Simulation summary

Calculations on Ge2STe (Cm) (+0.5% biaxial strain in the (100) plane) with B3PW91 yield a calculated energy gap of 1.31 eV.

With r2SCAN, we obtain for ferroelectric lithium tantalate (R3c) a mean electronic dielectric constant ε∞ of 4.627, a long-wavelength refractive index n∞ averaged over polarisation directions of 2.151 and an optical birefringence (extraordinary minus ordinary) of 0.009. Experimentally, it has an electronic permittivity of 4.75 (single crystal, at 500 nm, along c, square of index near 500 nm, not long-wavelength limit), a refractive index of 2.18 and a size of the birefringence of 0.002 (stoichiometric, negative sign).

Calculations on Nb4V2Cu3Au (Amm2) with PBEsol (remark: doubtful: it relaxed to a cell whose proportions differ from the given one's by over 8%) yield a transverse acoustic velocity vT in polycrystalline form of 2.437 km s⁻¹ and a ΘD (elastic) of 332.4 K.

With PBEsol, we obtain for RbTlSn2Cl6 (R3) a static relative permittivity of 17.8.

With PBEsol, we obtain for HfZrC (P3m1) a lowest optical-branch frequency at the BZ center (negative for an imaginary mode) of 155.7 cm-1, a phonon-limited basal-plane resistivity at room temperature of 19.61 micro-ohm cm, a 300 K lattice-scattering resistivity along c of 43.37 micro-ohm cm, an EPC constant λ of 0.253 and an electronic mean free path at room temperature of 7.171 nm.

With PET-OMat-S+D3(BJ) (machine-learned potential), we obtain for In5GaSe6 (Cm) an average volume per atom of 28.2 Å³/atom.

With HSE06, we obtain for Ba4Ge3O10 (I4/mmm) (uniaxial [110] strain of +1.5%, laterally clamped) a calculated minimum direct band gap of 2.120 eV, a strain energy Es of 2.589 meV per atom and an applied uniaxial stress (σ > 0 for tension) of 4.159 GPa.

With LDA, we obtain for YTiRuAg (P4mm) a formation energy of -0.34 eV/atom.

Calculations on Ga4AsPSb2 (I-4) (+1.5% uniaxial strain along [100]) with LDA yield a strain energy Es of 1.354 meV per atom and an applied uniaxial stress (σ > 0 for tension) of 1.195 GPa.

Calculations on ScAlPAs (R3m) with r2SCAN yield a calculated energy gap of 1.24 eV.

Calculations on ZrIrZnIn (F-43m) with MS-B86bl yield a N(E) within ~0.2 eV of EF of 0.210 states/eV per atom and a Fermi velocity averaged over the Fermi surface of 2.722 10⁵ m/s.

With r2SCAN, we obtain for ordered CsI2.5Cl0.5 (R-3m) a mean electronic dielectric constant ε∞ of 4.199 and a long-wavelength refractive index n∞ averaged over polarisation directions of 2.049.

Calculations on LiRuF6 (P312) with DD-RSH-CAM yield a calculated energy gap of 7.70 eV.

Calculations on Sc3NiCu2 (Cmmm) with r2SCAN yield a calculated energy gap of 0.00 eV.

With OFR2, we obtain for Y4MoAl3 (I4/mmm) (keeping the Sc4MoAl3 lattice) a N(E) within ~0.2 eV of EF of 0.634 states/eV per atom.

With PET-OMat-S (machine-learned potential), we obtain for 1T-palladium diselenide ([0001]–[1-100] shear strain: +1.5%) (remark: without LO-TO splitting) a highest phonon wavenumber at q = 0 (without LO–TO splitting) of 238 cm-1. Experiment gives unstrained PdSe2 (orthorhombic puckered pentagonal layered, Pbca) a highest zone-centre phonon of 271.5 cm⁻¹ (300 K, Raman).

Calculations on PdNi2AgCu2 (Cmmm) with r2SCAN yield an average volume per atom of 14.9 Å³/atom.

Calculations on Hf2ZnGa (Fm-3m) with PET-MAD-S 1.6 (machine-learned potential) yield a formation energy of -0.29 eV/atom.

Calculations on Mn3Sn (P4mm) with r²SCAN+SOC yield a magnetization M of 0.00 μ_B/atom.

Calculations on TlSbTeO6 (P312) (-2% biaxial strain parallel to (0001)) with MACE-MPA-0 (machine-learned potential) yield an average volume per atom of 16.9 Å³/atom.

With HISS, we obtain for CrMo4 (R-3m) (remark: without LO-TO splitting) a highest phonon wavenumber at q = 0 (without LO–TO splitting) of 302 cm-1.

With WC, we obtain for W2CrFe (Fm-3m) (on the lattice of Ta2CrFe) (remark: doubtful) a Fermi velocity averaged over the Fermi surface of 2.207 10⁵ m/s.

With AK13, we obtain for Na2SrAsF (P4/mmm) a mean electronic dielectric constant ε∞ of 4.968 and a long-wavelength refractive index n∞ averaged over polarisation directions of 2.229.

With PBEsol0, we obtain for CrSbF6 (R-3) a c44 of 31.25 GPa, a largest local spin magnetic moment μ_spin of 2.573 μ_B, a ν_VRH of -0.054, a longitudinal sound velocity vl (polycrystalline) of 3.069 km s⁻¹, a transverse acoustic velocity vT in polycrystalline form of 2.225 km s⁻¹ and a ΘD (elastic) of 286.9 K.

With r²SCAN+D3(BJ)-ATM, we obtain for InSbS3 (Cmc2_1) (uniaxial [010] strain of +2.4%, laterally clamped) a calculated minimum direct band gap of 1.437 eV.

With PBEsol, we obtain for ScYN2 (Cmmm) (keeping the ScInN2 lattice) a N(E) within ~0.4 eV of EF of 0.057 states/eV per atom.

Calculations on VRhGa (I4mm) with r²SCAN+rVV10 yield an average volume per atom of 13.4 Å³/atom.

Calculations on NbMo4 (R-3m) (on the lattice of VMo4) with r2SCAN (remark: without LO-TO splitting) yield a highest phonon wavenumber at q = 0 (without LO–TO splitting) of 276 cm-1.

With WC, we obtain for HfTi2C3 (P3m1) a formation energy of -0.21 eV/atom.

Calculations on CsRbHgF6 (P3m1) with HSE06 yield a formation energy of -1.69 eV/atom.

With MACE-MPA-0 (machine-learned potential), we obtain for SrCu3O4 (Cmmm) (-1.5% uniaxial strain along [010], other dimensions held) a strain energy Es of 2.646 meV per atom and an applied uniaxial stress (σ > 0 for tension) of -4.143 GPa.

Calculations on BaAuGe2 (R-3m) with r2SCAN yield a formation energy of -0.48 eV/atom.